Simulation summary

Crystal  Space group  System  Theory  Remark  Result  observed
Mg2Y6Ga3Si  No. 107  -  r2SCAN+D3(BJ)-ATM  -  density of states within about 0.4 eV of the Fermi level 0.593 states/eV per atom; energy of mixing from MgY3Ga2 and MgY3Si2 in the P4/mmm structure 0.097 meV/atom  -
Au2In7Sn  No. 1  -  DFT-HSE06  doubtful  density of states within about 0.4 eV of the Fermi level 0.327 states/eV per atom; energy of mixing from AuSn4 and AuIn4 in the Ccce structure -7.162 meV/atom  -
Zr4Mo4Al3Ga  No. 38  -  DFT-r2SCAN  -  density of states within about 0.4 eV of the Fermi level 0.503 states/eV per atom; shear modulus (Hill average) 51.69 GPa; Young's modulus (Hill average) 139.3 GPa; Poisson's ratio (Hill average) 0.347; longitudinal speed of sound in a polycrystal 5.667 km/s; transverse speed of sound in a polycrystal 2.742 km/s  -
BaCaZn2Ge2  No. 44  -  DFT-HSE06  -  density of states within about 0.4 eV of the Fermi level 0.148 states/eV per atom; energy of mixing from BaZnGe and CaZnGe in the P63/mmc structure 31.43 meV/atom  -
Ni4CuAgAl6  No. 12  -  DFT-HSE06  -  density of states within about 0.4 eV of the Fermi level 0.234 states/eV per atom; energy of mixing from Ni2CuAl3 and Ni2AgAl3 in the Cmmm structure 7.480 meV/atom  -
Ni4NbWAl6  No. 12  lattice parameters set to Ti4NbWAl6 values  DFT-PBEsol  doubtful: the average over energy may be far from the value at the Fermi level itself, and can even change the other way  density of states within about 0.4 eV of the Fermi level 0.682 states/eV per atom  -
MnCu2Al3  No. 65  -  DFT-r2SCAN  -  density of states within about 0.4 eV of the Fermi level 0.321 states/eV per atom; highest zone-centre vibration of the computed cell 352.6 cm⁻¹; largest spin moment on one atom 2.651 μB  -
V2Cu3Pd3  No. 21  -  DFT-PBEsol  not the ground state  density of states within about 0.4 eV of the Fermi level 0.904 states/eV per atom; spin polarisation near the Fermi level 35.56 %; shear modulus (Hill average) 78.58 GPa; Young's modulus (Hill average) 208.0 GPa; highest zone-centre vibration of the computed cell 275.8 cm⁻¹; largest spin moment on one atom 0.808 μB  -
Sr3FeCu2O6  No. 12  lattice parameters set to Ca3FeCu2O6 values  DFT-r2SCAN  -  density of states within about 0.4 eV of the Fermi level 0.129 states/eV per atom; spin polarisation near the Fermi level -18.83 %; largest spin moment on one atom 2.705 μB  -
W3Ta8Mo  No. 71  at 16 gigapascals  DFT-PBEsol  -  density of states within about 0.4 eV of the Fermi level 0.866 states/eV per atom  -
WN  No. 186  -  DFT-HSE06  -  density of states within about 0.4 eV of the Fermi level 0.273 states/eV per atom  -
CdMnSn  No. 129  -  DFT (LDA)  not the ground state  density of states within about 0.4 eV of the Fermi level 0.673 states/eV per atom; largest spin moment on one atom 3.823 μB  -
Mg4Nb2Pd3Au3  No. 139  -  r2SCAN+D3(BJ)+SOC  -  density of states within about 0.4 eV of the Fermi level 0.487 states/eV per atom  -
Sr2Zn3HgAl4  Amm2  -  SCAN  -  density of states within about 0.4 eV of the Fermi level 0.345 states/eV per atom  -
PtSn  Pnma  -  DFT (LDA)  -  density of states within about 0.4 eV of the Fermi level 0.284 states/eV per atom  -
Al3Co4Si4  I-43m  on the lattice of Mg3Co4Si4  MS2  -  density of states within about 0.4 eV of the Fermi level 0.408 states/eV per atom  -
SrMg2Ag3  No. 191  -  DFT-r2SCAN  -  density of states within about 0.4 eV of the Fermi level 0.432 states/eV per atom  -
Sc2RuIr  No. 65  -  DFT-HSE06  -  density of states within about 0.4 eV of the Fermi level 0.366 states/eV per atom  -
spinel MgV2O4  Fd-3m  +1.6% uniaxial strain along [001], other dimensions held  r2SCAN+rVV10  not the ground state  density of states within about 0.4 eV of the Fermi level 0.509 states/eV per atom; spin polarisation near the Fermi level 99.64 %; largest spin moment on one atom 1.649 μB; energy relative to the unstrained cell 1.818 meV/atom; uniaxial stress, positive in tension 3.398 GPa  MgV2O4 (Fd-3m): ordered moment 0.47 μB (for V, the component along c, at a low temperature, by neutron diffraction, on a single crystal)
Y2AlN  No. 12  -  DFT-PBEsol  -  density of states within about 0.4 eV of the Fermi level 0.571 states/eV per atom; highest zone-centre vibration of the computed cell 411.9 cm⁻¹  -
Ta3P5  Cmcm  -  DFT-r2SCAN  -  density of states within about 0.4 eV of the Fermi level 0.504 states/eV per atom  -
Co4Hf3Ga  No. 229  -  DFT-r2SCAN  -  density of states within about 0.4 eV of the Fermi level 0.403 states/eV per atom; spin polarisation near the Fermi level 74.05 %; highest zone-centre vibration of the computed cell 213.5 cm⁻¹; largest spin moment on one atom 1.140 μB; energy of mixing from CoGa and CoHf in the Pm-3m structure 9.981 meV/atom  -
LaYIn2Sc4Te4  No. 107  -  r2SCAN+rVV10  -  density of states within about 0.4 eV of the Fermi level 0.843 states/eV per atom  -
Cu7AgS4  No. 8  -  r2SCAN+D3(BJ)  -  density of states within about 0.4 eV of the Fermi level 0.076 states/eV per atom; highest zone-centre vibration of the computed cell 334.4 cm⁻¹  -
Ti6HfV2In3  No. 65  -  DFT-PBEsol  -  density of states within about 0.4 eV of the Fermi level 1.229 states/eV per atom  -
HfZrIn  No. 194  -  BEEF-vdW  -  density of states within about 0.4 eV of the Fermi level 1.025 states/eV per atom; highest zone-centre vibration of the computed cell 168.0 cm⁻¹; energy of mixing from Zr2In and Hf2In in the P63/mmc structure 4.103 meV/atom  -
CdSi  No. 63  -  BLYP  -  density of states within about 0.4 eV of the Fermi level 0.340 states/eV per atom  -
Ni2SeO  No. 69  -  AM05  -  density of states within about 0.4 eV of the Fermi level 0.785 states/eV per atom  -
Mg6La4CuAg  No. 42  -  r2SCAN+SOC  -  density of states within about 0.4 eV of the Fermi level 0.783 states/eV per atom  -
TiTa2Nb3N6  No. 156  -  DFT-HSE06  -  density of states within about 0.4 eV of the Fermi level 0.200 states/eV per atom  -
CaMgAgAu  No. 8  -  SG4  -  density of states within about 0.4 eV of the Fermi level 0.455 states/eV per atom; energy of mixing from CaMgAu2 and CaMgAg2 in the R-3m structure -12.93 meV/atom  -
PdSi2  No. 225  -  DFT (LDA)  -  density of states within about 0.4 eV of the Fermi level 0.300 states/eV per atom  -